Computed values

Q: What does rVV10 give for Ga incorporated on the Sn sublattice (site 1 of 2) in Sn₂PtS₃Se₃ in #156 (dopant: Ga, 25%) (remark: doubtful)?
A: The total magnetization of the cell is 0.154 Bohr magnetons and the maximum site-projected spin moment is 0.076 Bohr magnetons.

Q: What does PBEsol give for a neutral Hf-site vacancy (next to 12 Fe, 1 Hf and 3 V) in Hf₃VFe₈ in #160 (36-atom host supercell, chemical potentials taken from the elemental phases) (remark: doubtful)?
A: The E_form is 3.67 eV.

Task: estimate the PBEsol result for cubic SrTiO₃.
Answer: volume per atom 11.8 A^3/atom
Experimentally, SrTiO3 (Pm-3m) has a volume of 11.91 Å³/atom (diffraction).

Q: What does LDA give for the (100) surface of Co2PtSi2 in P4/mbm (16.5 Å film)?
A: The calculated band gap is 0.00 eV.

Task: estimate the HSEsol result for CdZnIn₄O₈ in #12.
Answer: calculated width of the largest electronic gap close to EF 1.638 eV and calculated energy gap between occupied and unoccupied states 1.638 eV

Task: estimate the HISS+SOC result for the (100) surface of Ru2PtCuAl2 in Cmmm (8.3 Å film) (remark: doubtful: it includes the strain energy of another functional's geometry).
Answer: γ_surf 2.40 J m⁻²

Q: What does HSE06 give for Cu incorporated on the Ta sublattice in double perovskite Sr₂AlTaO₆ (dopant: Cu, 25%) (remark: doubtful)?
A: The calculated energy gap between occupied and unoccupied states is 1.149 eV.

Q: What does r²SCAN give for a neutral Ag-site vacancy (next to 10 Ag and 2 Cr) in CrAg₇ in #225 (Cr-rich case, periodic cell with 32 atoms)?
A: The E_form is 1.07 eV.

Q: What does r2SCAN+SOC give for Ru₄Pd₄SbAs₃ in #215?
A: The calculated band gap is 0.00 eV.

Q: What does r²SCAN give for Li substituting for Pt in a sheet of PtTeSe4 (25% Li)?
A: The height difference Δz between the highest and lowest atoms is 3.385 angstrom, the mean dopant-site bond length (CN = 6) is 2.760 angstrom and the relative variation of the area per atom is -1.154 %.

Q: What does r²SCAN give for Pt substituting for Ir (site 2 of 2) in WFeIr6 in P4/mmm (1 in 24)?
A: The DOS within ~0.4 eV of EF is 0.582 states/eV per atom, the total magnetization of the cell is 0.000 Bohr magnetons and the maximum site-projected spin moment is 3.442 Bohr magnetons.

Q: What does r2SCAN+SOC give for a PtCu(001) slab in #141 (film thickness 15.2 Å)?
A: The calculated band gap is 0.00 eV.

Task: estimate the HSE06 result for Sn substituting for Sb in GaAl2P2Sb in Imm2 (1 in 5).
Answer: calculated width of the largest electronic gap close to EF 1.018 eV and calculated energy gap between occupied and unoccupied states 0.000 eV

Task: estimate the r2SCAN+SOC result for TiIrPt₂ in #123.
Answer: DOS within ~0.4 eV of EF 0.497 states/eV per atom

Q: What does optPBE-vdW give for the (110) surface of Cu2SnSSe2 in Cmc21 (11.8 Å film)?
A: The CBM depth below vacuum is 4.96 eV.

Task: estimate the r2SCAN+SOC result for an InBi(112̄0) slab in #187 (film thickness 5.1 Å) (remark: doubtful).
Answer: DOS within ~0.2 eV of EF 0.546 states/eV per atom